Simulation summary

1. SrPt2Cd4 in P42/mnm: r²SCAN cell volume per atom 22 Å3/atom; vs lab value: volume 21.71 Å³/atom (293 K, diffraction)
2. PbHfCl6 in P-31c: derived from perturbation theory for the dielectric response (r²SCAN) highest principal index of refraction 2.00, maximum principal value of the hafnium Born effective charge tensor 5.79 e